AuFe4Sc [F-43m]; HSE06; ΔHf: -0.14 eV per atom
AlIn3S2Se4 [P1]; PBEsol; V/N: 26.9 A^3/atom
Ca6SSeTe4 [C2/m]; PBEsol; transverse wave speed cT in a polycrystalline solid: 2.619 km/s; Debye temperature (elastic): 282.8 K
MgHg4S5 [I-4m2]; r²SCAN; directional harmonic mean hole mass ⟨1/mh*⟩⁻¹: 0.171 m_e
Al2InN4Sc [R-3m], biaxially strained by -3.6% in the (0001) plane; PBEsol on HSE06 bands + spin-orbit coupling; spherically averaged electron mobility μn (300 K): 244.2 cm²/(V s); mean electron mobility in the plane of strain at 300 K: 267.6 cm²/(V s); out-of-plane electron mobility at 300 K under in-plane strain: 197.3 cm²/(V s); 300 K average hole mobility in the plane of the applied strain: 89.39 cm²/(V s); μh (300 K, perpendicular to the strained plane): 55.35 cm²/(V s)
Hf4Si4TaW3 [I-42m], biaxially strained by -1.5% in the (001) plane; r²SCAN (remark: without LO-TO splitting); top zone-centre optical mode: 385 cm⁻¹
Al2Ga2N3P [P3m1], (0001) biaxial strain, ε∥ = +1.6%, ε⊥ = 0; r²SCAN; mean density of states in a window of roughly ±0.2 eV centred on EF: 0.036 states/eV per atom; strain-induced change in total energy: 7.380 meV per atom; mean in-plane stress σ∥ (positive = tensile): 5.621 GPa
RbAgS [P63/mmc]; PET-OMAD-S (machine-learned potential); ΔHf: -0.65 eV per atom
η-AuSn4 [Ccce]; r2SCAN+SOC; mean density of states in a window of roughly ±0.2 eV centred on EF: 0.411 states/eV per atom
TiNi2 [Fd-3m], +0.8% uniaxial strain along [001]; EAM (force field); V/N: 12.9 A^3/atom
ZnZrO3 [Pnma]; r2SCAN-L; calculated minimum direct band gap: 3.412 eV
MgTe [Cm]; PBEsol; max. Γ phonon freq. (computed cell): 275.1 cm⁻¹
Hg2MgTe4Zn [Pmm2]; PET-MAD-S 1.6 (machine-learned potential); ΔHf: -0.52 eV per atom
Al2N5Sc3 [R-3m], biaxially strained by +1% in the (0001) plane; HSE06; V/N: 10.2 A^3/atom
TaNb3Cr8 [P-4m2]; PBEsol; aggregate compressional wave velocity VP: 6.202 km/s; transverse wave speed cT in a polycrystalline solid: 2.820 km/s; Debye temperature (elastic): 397.6 K
wurtzite CdS, under uniaxial strain of -1% in the [1-100] direction; r²SCAN (remark: without LO-TO splitting); top zone-centre optical mode: 298 cm⁻¹; vs expt.: CdS (F-43m): highest zone-centre phonon = 246 cm⁻¹ (film, 4.1 nm, 100 K, in situ resonant Raman)